First-principles data

Hf2CS (R-3m) / SevenNet-l3i5 (machine-learned potential) / modulus of rigidity (Hill average) 82.13 GPa / E_VRH 211.1 GPa / structural energy difference relative to the P63/mmc form 44.16 meV atom⁻¹ / ν_VRH 0.285 / speed of sound (longitudinal, polycrystalline) 4.960 km/s / polycrystalline shear wave velocity 2.720 km/s
CaCd₂Ag₂ (I4/mmm) / PBEsol / lowest q = 0 optical phonon frequency ν_opt (minus sign if imaginary) 65.18 1/cm
BaAuGe₃ (I4mm) / MACE-MPA-0 (machine-learned potential) / C44 28.47 GPa / ν_VRH 0.331 / speed of sound (longitudinal, polycrystalline) 3.456 km/s / polycrystalline shear wave velocity 1.736 km/s / θD from elastic constants 201.7 K
K₃F₂Cl (P3̄m1) / r²SCAN / lowest q = 0 optical phonon frequency ν_opt (minus sign if imaginary) 87.63 1/cm / average lattice thermal conductivity at 300 K 2.228 W m⁻¹ K⁻¹ / basal-plane (⊥ c) lattice thermal conductivity at T = 300 K 2.094 W m⁻¹ K⁻¹ / κL along the c axis at 300 K 2.497 W m⁻¹ K⁻¹ / Tr(κL)/3 at 300 K with zero isotopic mass variance 2.236 W m⁻¹ K⁻¹
Cu₂HgZrSe₂Te₂ (Fmm2), (100) plane strained biaxially by -1% / PBEsol / total energy per atom referenced to zero strain 1.318 meV atom⁻¹ / mean in-plane stress σ∥ (positive = tensile) -0.798 GPa
AlB2-type scandium diboride (P6/mmm) / PET-OMAD-S (machine-learned potential) / modulus of rigidity (Hill average) 181.2 GPa / E_VRH 405.7 GPa / C11 472.1 GPa / C12 53.68 GPa / C13 60.24 GPa / C33 328.6 GPa [experiment: Young's modulus = 480 GPa (experiment quoted from Levchenko et al.)]
Sn₃WS₆Se₂ (P3m1) / optB86b-vdW / density of states N(E) averaged over approximately EF ± 0.4 eV 0.193 states/eV per atom
Cd₃HgS₃Te (R3m) / vdW-DF (remark: without LO-TO splitting) / maximum zone-center phonon frequency (no LO-TO splitting) 253 1/cm
Na2YInO4 (P2/m), on the lattice of Na2YBiO4 / vdW-DF2 / calculated band gap 1.58 eV
ordered GaP₀.₄As₀.₆ (Imm2) / r2SCAN+D3(BJ) (remark: doubtful: it includes the strain energy of another functional's geometry) / E_f -0.47 eV atom⁻¹
Heusler TiFe₂Sn (Fm3̄m) / RPA@r2SCAN / E_f -0.29 eV atom⁻¹
CoCuAl₂ (Imm2) / PBEsol / ν_VRH 0.355 / speed of sound (longitudinal, polycrystalline) 6.127 km/s / polycrystalline shear wave velocity 2.904 km/s / θD from elastic constants 423.2 K
Ga₇P₂As₃Sb₂ (R3m) / PBEsol / volume per atom 23.5 Å^3/atom
CsRb₂MgCl₅ (Immm), in the CsRb₂MgBr₅ lattice / HSE06 / calculated minimum direct band gap 5.462 eV
HfCuPd₃Zn (R3m), in the HfMn₃CuZn lattice / HSE06 / density of states N(E) averaged over approximately EF ± 0.2 eV 0.388 states/eV per atom
Ge₂CSi₅ (I4̄) / SevenNet-0 (machine-learned potential) / volume per atom 18.1 Å^3/atom
InGaAlAs₃ (P3m1) / PBEsol+D3(BJ) / E_f -0.23 eV atom⁻¹
lead dichloride (P2₁/m), (100) plane strained biaxially by +0.5% / r²SCAN / lowest q = 0 optical phonon frequency ν_opt (minus sign if imaginary) 38.55 1/cm
hafnium disulphide (Fd3̄m) / r2SCAN+D3(BJ) / volume per atom 22.6 Å^3/atom
Sr₃InO (Pm3̄m), (001) plane strained biaxially by -2% / PBEsol / volume per atom 26.8 Å^3/atom
Mg₂Zn₄Se₅Te (P3) / SOGGA / effective mass of electrons 0.12 m_0
monoclinic silicon arsenide, P = 3 GPa / HSE06+D3(BJ) (remark: without LO-TO splitting) / maximum zone-center phonon frequency (no LO-TO splitting) 553 1/cm
RuAuZn2 (Fm-3m) / r2SCAN+SOC / volume per atom 14.1 Å^3/atom
Zr₂PdAl₃ (R3̄m), uniaxial [11̄00] strain of -1.5% / EAM (force field) (remark: doubtful: it relaxed to a cell whose proportions differ from the given one's by over 8%; without LO-TO splitting) / maximum zone-center phonon frequency (no LO-TO splitting) 392 1/cm